[HSE06 hybrid DFT] UB12 (space group Fm-3m), (001)-oriented surface, 7.4 Å thick layer: theoretical band gap = 0.0 eV [measured: bulk UB12 (Fm-3m): band gap 0 eV (a metal, no gap)]
[SCAN] alpha-Mg2C3: theoretical band gap = 2.0 eV
[SG4] Al4Cu2Ag (space group R-3m), (10-11)-oriented surface, 12.0 Å thick layer: theoretical band gap = 0.0 eV
[B1WC] AlGaS2Se (space group Cmc21): theoretical band gap = 2.4 eV